DFT results

CdSnS2 (space group P4/mmm)
functional: HSEsol
volume: 21.5 Å³ per atom

Al3PAsSb (space group C2221)
functional: AM05
E_form: -0.31 eV/atom

Ni2AuAg (space group Fm-3m), on the lattice of Ni2AuSn
functional: HSE06 hybrid DFT
magnetic moment per atom: 0.40 μ_B/atom

InGaAl2P4 (space group P-42m)
functional: PET-OMat-S+D3(BJ) (machine-learned potential)
mean κ_lat (T = 300 K): 30.11 W/m·K
κ_L (⊥ c, 300 K): 31.89 W/m·K
c-axis κ_lat at 300 K: 26.54 W/m·K
average lattice thermal conductivity of the isotopically pure crystal at 300 K: 30.42 W/m·K

Sr2SnO2Se2 (space group C2/m)
functional: r2SCAN meta-GGA
mean Se–neighbor distance (2 nearest neighbors): 2.781 angstrom

ordered Mg0.5Cd0.5Te (space group P-4m2)
functional: GW (G₀W₀@r²SCAN)
calculated band gap E_g: 2.69 eV

Ruddlesden–Popper Sr3Ti2O7, +0.8% biaxial strain in the (001) plane
functional: DFT (PBEsol)
volume: 12.9 Å³ per atom
lab value: unstrained Sr3Ti2O7 (I4/mmm): volume 12.92 Å³/atom (diffraction)

HfZn3 (space group Pm-3m)
functional: HSEsol
calculated band gap E_g: 0.00 eV

ordered Sn0.8Ge0.2Se (space group I4)
functional: r2SCAN meta-GGA
minimum optical phonon frequency ω_min at the Γ point (imaginary modes negative): -41.98 cm-1

BaMgGa2Al (space group I-4m2)
functional: HSE06 hybrid DFT
calculated band gap E_g: 0.00 eV

YAgOSe (space group P4/nmm)
functional: DFT (PBEsol)
stiffness matrix element C13: 54.95 GPa
stiffness matrix element C33: 107.9 GPa
stiffness matrix element C44: 29.80 GPa
Poisson's ratio (Voigt–Reuss–Hill average): 0.300
polycrystalline longitudinal sound velocity: 4.498 km/s
transverse acoustic velocity v_T in polycrystalline form: 2.405 km/s

Co2Ni2GePb (space group P4mm)
functional: DFT (PBEsol)
D_calc: 10.59 g/cm³
average nearest-neighbor distance: 2.386 angstrom
lattice parameter a: 3.543 angstrom
lattice constant c: 6.433 angstrom
average of the 9 shortest interatomic distances from the Pb site: 2.616 angstrom

ordered SiS0.5Se1.5 (space group Cm)
functional: r²SCAN+rVV10
harmonic average of the effective mass of holes over crystal directions: 1.428 mₑ

cubic BAs (space group F-43m), -1% uniaxial strain along [001]
functional: GFN1-xTB (tight binding)
E(ε) − E(0): 1.007 meV atom⁻¹
uniaxial stress (tension positive): -2.452 GPa

A15 Mo3Ge (space group Pm-3n)
functional: DFT (PBEsol)
volume: 14.8 Å³ per atom

MoNb2W3 (space group P4/mmm)
functional: DFT (PBEsol)
calculated band gap E_g: 0.00 eV

Y2B2O4SeS (space group Cm)
functional: optB88-vdW
volume: 18.9 Å³ per atom

K4ZnSb2 (space group R-3m), -2% biaxial strain in the (10-10) plane
functional: DD-RSH-CAM
calculated band gap E_g: 2.00 eV

TiS (space group P63/mmc)
functional: AM05+SOC
electronic density of states near the Fermi level (within about 0.2 eV): 0.555 states/eV per atom
average band velocity magnitude at E_F: 2.781 10⁵ m/s

NaLiS (space group F-43m)
functional: HSE06 hybrid DFT
calculated direct gap E_g,dir: 4.196 eV

HfSnS2Se2 (space group Pm)
functional: rVV10
bulk modulus K: 31 GPa

MnGeAl (space group P4/nmm), on the lattice of MnCoAl
functional: DFT (PBEsol)
electronic density of states near the Fermi level (within about 0.2 eV): 0.515 states/eV per atom

Li2BrClF8 (space group P-4)
functional: r²SCAN+D3(BJ)-ATM
remark: doubtful: it relaxed to a cell whose proportions differ from the given one's by over 8%
effective mass of electrons: 3.19 mₑ

Mg6In2N (space group Fm-3m)
functional: PET-OMAD-S (machine-learned potential)
remark: without LO-TO splitting
highest optical phonon frequency at Γ: 437 cm-1

fluorite-type PtGa2 (space group Fm-3m), +2% uniaxial strain along [001], other dimensions held
functional: rVV10
electronic density of states near the Fermi level (within about 0.2 eV): 0.466 states/eV per atom
average band velocity magnitude at E_F: 8.602 10⁵ m/s
E(ε) − E(0): 2.070 meV atom⁻¹
uniaxial stress (tension positive): 1.865 GPa

LaIn4AgS8 (space group R3m)
functional: HSE06 hybrid DFT
E_form: -0.89 eV/atom

Mg3Zn2S5 (space group R-3m)
functional: DFT-LDA
calculated direct gap E_g,dir: 1.760 eV

CaIn2Zn3 (space group P4/mmm)
functional: r²SCAN+SOC
remark: doubtful
electronic density of states near the Fermi level (within about 0.4 eV): 0.335 states/eV per atom

Sc4Pb3Ge (space group Cm)
functional: r2SCAN meta-GGA
mean Pb–neighbor distance (9 nearest neighbors): 3.061 angstrom
mean Ge–neighbor distance (9 nearest neighbors): 3.027 angstrom

CuHf2Sb3 (space group P-4m2)
functional: PET-OMAD-S (machine-learned potential)
remark: without LO-TO splitting
highest optical phonon frequency at Γ: 168 cm-1

CO2 (space group P42/mnm)
functional: TPSSh
calculated band gap E_g: 8.01 eV

EuZn2GaSi (space group I4mm)
functional: HSE06 hybrid DFT
magnetic moment per atom: 1.41 μ_B/atom